MACE-MPA-0 (machine-learned potential) gives InSbPAs (space group Pmm2, #25) a volume of 23.3 Å³/atom.

PBE gives HfZrS2Se2 (space group P1) (P1 order with 67% unlike pairs) a volume of 32.5 Å³/atom.

PBE gives B20 ruthenium monosilicide (pressure: 6 GPa) a volume of 12.9 Å³/atom.

PBE gives PbSn (space group I-4m2) a volume of 30.9 Å³/atom.

PBE gives SnMgLi2 (space group P6_3/mmc, #194) a volume of 21.9 Å³/atom.

MACE-MPA-0 (machine-learned potential) predicts that Zr2HfCN2 (space group I4mm, #107) (+2.4% isotropic strain within the (001) plane) has a volume of 12.7 Å³/atom.

CHGNet 0.3.0 (machine-learned potential) predicts that orthorhombic ZnGeN2 (space group Pna21) (+3% uniaxial strain along [010]) has a volume of 11.8 Å³/atom. Measurements on unstrained ZnGeN2 (Pna21) find a volume of 11.40 Å³/atom (diffraction).

LDA gives CsCl-type RhY (pressure: 2 GPa) a volume of 18.6 Å³/atom. Experimentally, RhY (Pm-3m) at ambient pressure has a volume of 19.77 Å³/atom (diffraction).

GFN1-xTB (tight binding) gives ordered Ga0.5Al0.5P (space group Cm, #8) (Cm ordering, 44% unlike pairs) a volume of 21.9 Å³/atom.

rigid-ion Morse (force field) predicts that magnesium chromite (space group I4_1/amd, #141) (+3% isotropic strain within the (001) plane) has a volume of 10.8 Å³/atom. Experimentally, unstrained MgCr2O4 (I41/amd) has a volume of 10.31 Å³/atom (diffraction).

r2SCAN gives Ta3Nb2VN6 (space group P3) (+1.2% biaxial strain in the (0001) plane) a volume of 11.3 Å³/atom.

PBEsol gives rock-salt TiN (space group Fm-3m) a volume of 9.3 Å³/atom. Measurements on TiN (Fm-3m) find a volume of 9.51 Å³/atom (diffraction).

PBE+D3(BJ) predicts that NaBiS2 (space group Fdd2) (remark: doubtful) has a volume of 23.1 Å³/atom.

PET-OMat-S (machine-learned potential) predicts that ordered BaHg0.5Cd0.5O2 (space group P4/mmm, #123) has a volume of 21.8 Å³/atom.

PBEsol predicts that ordered HgSe0.5Te0.5 (space group R3m, #160) (pressure: 3 GPa) has a volume of 30.0 Å³/atom.

r2SCAN+rVV10 predicts that SiC3 (space group P-6m2) has a volume of 12.4 Å³/atom.